crystal & space group & case & method & remark & result & lab value \\
\hline
Ta5Cr2 & R-3m & +1.5% biaxial strain in the (0001) plane & r²SCAN & - & relative change in the (0001) interplanar spacing -1.323 % & - \\
Ir$_3$Co$_4$ & R3m & uniaxial strain ∥ [1-100]: +2%, transverse dimensions constant & HSEsol & - & total magnetic moment per atom 1.23 μB per atom & - \\
HfPtS3Te & P3m1 & - & r²SCAN+SOC & - & m$_h$* (harmonic average over directions) 2.213 mₑ & - \\
hexagonal lithium peroxide & P6$_3$/mmc & - & PBEsol+D3(BJ) & - & modulus of rigidity (Hill average) 58.78 GPa; Hill-averaged Young's modulus 143.2 GPa; C$_{11}$ 185.0 GPa; C$_{12}$ 64.38 GPa; C$_{13}$ 19.71 GPa & - \\
GeSi$_5$C$_6$ & P-4m2 & lattice fixed to that of SnSi$_5$C$_6$ & PET-MAD-S 1.6 (machine-learned potential) & - & C$_{44}$ 204.3 GPa; VRH Poisson's ratio 0.131; longitudinal sound velocity v$_l$ (polycrystalline) 10.41 km s⁻¹; v$_t$ (polycrystal) 6.786 km s⁻¹; elastic Debye temperature θ$_D$ 989.5 K & - \\
SrGa$_2$P$_2$ & P6$_3$/mmc & - & TM & - & formation enthalpy -0.65 eV per atom & - \\
cesium hexafluorosilicate & Fm-3m & - & BLYP & - & volume per atom 20.8 A^3/atom & volume 19.52 Å³/atom (diffraction) \\
Nb2CoIr & Pmn21 & -1.5% biaxial strain in the (010) plane & r²SCAN & - & maximum first-shell bond length around iridium 3.642 angstrom; relative change in the (010) interplanar spacing 3.974 % & - \\
Y$_2$Zn$_2$Cd & P4/mbm & lattice fixed to that of Y$_2$Zn$_2$In & GGA-PBEsol & - & modulus of rigidity (Hill average) 34.27 GPa; Hill-averaged Young's modulus 87.81 GPa; C$_{11}$ 111.4 GPa; C$_{12}$ 36.05 GPa; C$_{13}$ 53.91 GPa; C$_{33}$ 91.75 GPa & - \\
Sc$_5$IrIn$_4$ & P4/mmm & - & LAK & - & density of electronic states g(E) within roughly 0.2 eV on either side of the Fermi level 0.761 states/eV per atom & - \\
TlSe-type InGaTe2 & I4/mcm & - & GGA-PBEsol & - & volume per atom 28.2 A^3/atom & - \\
Ba$_2$VInAl$_2$S$_8$ & P-42m & - & r²SCAN+rVV10 & - & volume per atom 26.5 A^3/atom & - \\
Ca$_5$Te$_4$Se & C2/m & - & SevenNet-l3i5 (machine-learned potential) & - & lowest optical phonon frequency at Γ (imaginary shown as negative) 51.15 cm⁻¹ & - \\
CdTiSeO$_6$ & P-31c & - & GGA-PBEsol & - & formation enthalpy -1.62 eV per atom & - \\
Ta3W3Mo2 & Immm & +2.4% uniaxial strain along [001] & vdW-DF & - & density of electronic states g(E) within roughly 0.2 eV on either side of the Fermi level 0.486 states/eV per atom & - \\
LaAu$_2$CdGa$_2$ & P-3m1 & uniaxial strain ∥ [0001]: +3%, transverse dimensions constant & GGA-PBEsol & - & density of electronic states g(E) within roughly 0.2 eV on either side of the Fermi level 0.505 states/eV per atom; uniaxial stress (tension positive) 2.792 GPa & - \\
CdHgSSe & P3m1 & -2.4% biaxial strain in the (0001) plane & AM05 & - & lowest optical phonon frequency at Γ (imaginary shown as negative) 30.79 cm⁻¹ & - \\
Al4SiO8 & C2/m & -3.6% biaxial strain in the (001) plane & r²SCAN & - & electron effective mass m* 0.43 mₑ & - \\
VPt$_3$Se$_6$Te$_2$ & P3m1 & - & r²SCAN+D3(BJ) & - & theoretical electronic band gap 0.00 eV & - \\
Li$_7$Ag$_2$ & P-31m & - & r²SCAN & - & mass per unit volume 2.773 g/cm^3; nearest-neighbor distance averaged over all atoms 2.804 angstrom; lattice parameter a 5.101 angstrom; c-axis lattice parameter 7.024 angstrom; mean Li-site bond distance (CN = 12) 2.934 angstrom & - \\
Co3Ni2Cu2 & R3m & - & EAM (force field) & without LO-TO splitting & maximum zone-center phonon frequency (no LO-TO splitting) 309 cm⁻¹ & - \\
MgMoF$_6$ & Fm-3m & - & r²SCAN & - & volume per atom 15.1 A^3/atom & - \\
CoRuCuAl$_2$ & P4mm & under +1.8% shear between [001] and [100] & r²SCAN & - & nearest-neighbor distance averaged over all atoms 2.483 angstrom; minimum first-shell distance around Cu 2.485 angstrom; maximum first-shell bond length around copper 3.147 angstrom & - \\
MgScRhPt & P-42m & - & r²SCAN & - & theoretical electronic band gap 0.00 eV & - \\
Y$_2$OsPt$_3$Si$_4$ & P-4m2 & - & r²SCAN-L & - & density of electronic states g(E) within roughly 0.2 eV on either side of the Fermi level 0.306 states/eV per atom & - \\
In$_2$BiS & R-3m & - & r²SCAN & - & formation enthalpy -0.20 eV per atom & - \\
Au$_3$PSe$_4$ & Pmn2$_1$ & - & OFR2 & - & formation enthalpy 0.05 eV per atom & - \\
V$_8$CrMo$_3$ & C2/m & biaxial ε$_∥$ = +0.5%, (100) plane & GGA-PBEsol & - & density of electronic states g(E) within roughly 0.4 eV on either side of the Fermi level 1.162 states/eV per atom; strain energy 0.744 meV per atom; ⟨σ$_∥$⟩ (tension positive) 1.400 GPa & - \\
Cs$_2$LuScTe$_4$ & R-3m & - & HSE & - & lattice parameter a 4.414 angstrom; c-axis lattice parameter 53.01 angstrom; mass per unit volume 5.548 g/cm^3; nearest-neighbor distance averaged over all atoms 3.210 angstrom & - \\
ScSbS & P4/nmm & - & LDA & doubtful: the k-mesh, or the interpolation on it, may be too coarse & density of electronic states g(E) within roughly 0.2 eV on either side of the Fermi level 0.084 states/eV per atom & - \\
Pb$_2$STe & R-3m & R3m configuration, 50% heteroatomic pairs & PET-OMAD-S (machine-learned potential) & - & volume per atom 29.4 A^3/atom & - \\
NaSrSnBiO$_6$ & F-43m & - & WC & - & volume per atom 14.4 A^3/atom & - \\